Computed values

PET-OMAD-S (machine-learned potential) predicts that TiHf2NbSi4 in Pmmm has a volume of 16.0 Å³ per atom. rev-vdW-DF2 predicts that a two-dimensional structure of α-GeSe in No. 62 (3-layer stack) has an ionization energy of 4.71 eV. Experiment gives GeSe (orthorhombic (GeS-type, Pnma)) an ionisation energy of 5.47 eV (photoemission). DFT (LDA) predicts that Co substituting for Ni (7-fold site) in Fe3Ni3Se8 in P-1 (1 in 6) has a density of states within about 0.4 eV of the Fermi level of 0.840 states/eV per atom, a spin polarisation near the Fermi level of -11.31 % and a largest spin moment on one atom of 0.754 μB. DFT (PBEsol) predicts that InSn3 in No. 139 has a density of states within about 0.4 eV of the Fermi level of 0.467 states/eV per atom and a highest zone-centre vibration of the computed cell of 113.8 cm⁻¹. DFT (PBEsol) predicts that the (110) surface of NiCuZn2 in Pmmm (8.4 Å film) has a work function of 4.84 eV. r2SCAN+D4 gives a two-dimensional structure of CdCl2-type CdBr2 in No. 166 (3-layer stack) an electron affinity of 3.99 eV. DFT (PBEsol) gives the (001) surface of SrSi2 in P4132 (8.1 Å film) a work function of 3.62 eV. MACE-MPA-0 (machine-learned potential) gives CoNi3HfZrSi4 in No. 3 a bulk modulus of 166 GPa. DFT (PBEsol) predicts that the (010) surface plane of sinoite (Si2N2O) (8.3 Å thick) has an ionization energy of 6.59 eV. SevenNet-0 (machine-learned potential) predicts that Hg substituting for Al in InAlS3 in R32 (1 in 6) has a substitution energy of 2.57 eV. DFT (LDA) predicts that the (110) surface plane of zincblende HfC (3.6 Å thick) has an ionization energy of 3.75 eV. DFT (PBEsol) predicts that the (110) surface plane of FeNiP4 in No. 10 (5.0 Å thick) (remark: doubtful) has a mean distance to the nearest neighbour of 2.189 Å, a distance between the film's outermost nuclei of 2.939 Å and a shortest distance between two atoms of 2.169 Å. DFT (r2SCAN) predicts that neutral V_Al (4-fold site) in sillimanite (Al2SiO5) (32 atoms per supercell) (remark: doubtful) has a largest spin moment on one atom of 0.730 μB. PET-OMat-S (machine-learned potential) gives Ni2GeSi in Pmn21 a shear modulus (Hill average) of 57.04 GPa and a Young's modulus (Hill average) of 151.7 GPa. DFT (LDA) gives the (11-20) surface plane of 2H-CuInO2 (6.6 Å thick) a mean distance to the nearest neighbour of 1.872 Å, a distance between the film's outermost nuclei of 4.936 Å and a shortest distance between two atoms of 1.793 Å. RPBE gives InGaAlAs3 in No. 44 a hole mass (harmonic mean over directions) of 0.080 m_e. DFT (LDA) gives face-centered cubic Cu a density of states within about 0.2 eV of the Fermi level of 0.288 states/eV per atom and a mean Fermi velocity of 11.11 10⁵ m/s. DFT (PBE) gives In3Ga5Al2As10 in No. 6 an energy of mixing from In4AlAs5 and Ga4AlAs5 in the Cm structure of 12.42 meV/atom. DFT (PBE) predicts that the (11-20) surface plane of CsRbI2 in No. 166 (8.1 Å thick) has a surface energy of 0.15 J/m². DFT (PBEsol) predicts that P substituting for Se (next to 3 W) in WMoSe4 in P-6m2 (1 in 16) has a calculated widest gap near the Fermi level of 0.364 eV and a calculated gap between filled and empty levels of 0.000 eV. In the lab, Mo0.5W0.5Se2 (monolayer, P63/mmc) shows an optical gap of 1.57 eV (monolayer, 300 K, photoluminescence). rVV10 predicts that Ru5Ni in No. 31 has a density of states within about 0.4 eV of the Fermi level of 1.070 states/eV per atom. HSEsol gives the (110) surface plane of zincblende AlAs in No. 216 (18.1 Å thick) a calculated smallest direct gap of 2.180 eV. In experiments on bulk AlAs (zincblende, F-43m), the smallest direct gap is 3.03 eV (300 K, excitonic gap, high impurity content, photoluminescence). DFT (PBEsol) predicts that Ag2AlGaTe4 in No. 82 has an electron effective mass of 0.07 electron masses. DFT (PBE) predicts that the (100) surface of RhIrO4 in Cmmm (9.6 Å film) has a mean distance to the nearest neighbour of 1.964 Å, a distance between the film's outermost nuclei of 8.835 Å and a shortest distance between two atoms of 1.917 Å.